Simulation summary

formula	symmetry	case	theory	remark	result	experimental value
CuAlI4	-	sheet, -0.5% biaxial strain in its plane	HSE03	-	theoretical band gap 1.36 eV	-
A15 GaV3	Pm-3n	-	r2SCAN meta-GGA	-	atomic volume 13.5 Å³ per atom	-
HgCdMgTe3	P3m1	-	r2SCAN meta-GGA	-	lowest optical-branch frequency at the BZ center (negative for an imaginary mode) 23.02 1/cm	-
ZnHg3CdMgTe6	P1	[010] axis strained uniaxially by +2.4%	PET-OMAD-S (machine-learned potential)	-	strain energy Es 2.188 meV per atom; uniaxial normal stress (compression negative) 0.907 GPa	-
SnTiS2Se2	-	2D form	DFT (PBEsol)	doubtful	work function 5.86 eV	-
PdTe2	-	2D form, both in-plane lattice constants changed by -1%	MACE-MPA-0 (machine-learned potential)	-	strain energy Es 1.526 meV per atom; average in-plane stress (tensile positive) -0.383 N/m	-
AgAu2Ge	Amm2	constrained to the Au2AgSn lattice	r2SCAN meta-GGA	-	nearest-neighbor distance averaged over all atoms 2.855 Å; mean Ge-site bond distance (CN = 12) 3.005 Å	-
Sc2O2S	P6_3/mmc	-	DFT (PBEsol)	-	a 3.509 Å; cell parameter along the c axis 12.46 Å; theoretical density 3.849 g/cm³; nearest-neighbor distance averaged over all atoms 2.212 Å; d_min(Sc–first shell) 2.091 Å; distance from Sc to its farthest first-shell neighbor 2.151 Å	a = 3.52, c = 12.519 Å (diffraction)
Cu3O4	I4_1/amd	-	DFT (PBEsol)	doubtful	cell parameter along the c axis 9.264 Å	-
B33 HfNi	Cmcm	-	PET-MAD-S 1.6 (machine-learned potential)	-	atomic volume 16.0 Å³ per atom	-
YI3	-	2D form	PET-MAD-S 1.6 (machine-learned potential)	without LO-TO splitting	highest phonon wavenumber at q = 0 (without LO–TO splitting) 198 1/cm	-
B20 RuGe	P213	-3% biaxial strain in the (001) plane	DFT (PBEsol)	-	theoretical density 10.47 g/cm³; nearest-neighbor distance averaged over all atoms 2.421 Å; d_min(Ge–first shell) 2.421 Å; distance from Ge to its farthest first-shell neighbor 3.045 Å; lattice strain Δd/d0 of the (001) planes 4.000 %	-
NbNaS2	P6_3/mmc	(10-10)-plane biaxial strain: -3.6%	r2SCAN meta-GGA	-	theoretical band gap 0.86 eV	-
Nb2YLaO8	C2	[010] axis strained uniaxially by -0.5%	r2SCAN+rVV10	-	atomic volume 12.9 Å³ per atom	-
ScGaO3	Pm-3m	-	DFT (PBEsol)	-	compression modulus 201 GPa	-
ordered AlAs0.5Sb0.5	P-4m2	[110] axis strained uniaxially by -1%	PBE+D3(BJ)	-	atomic volume 25.8 Å³ per atom	-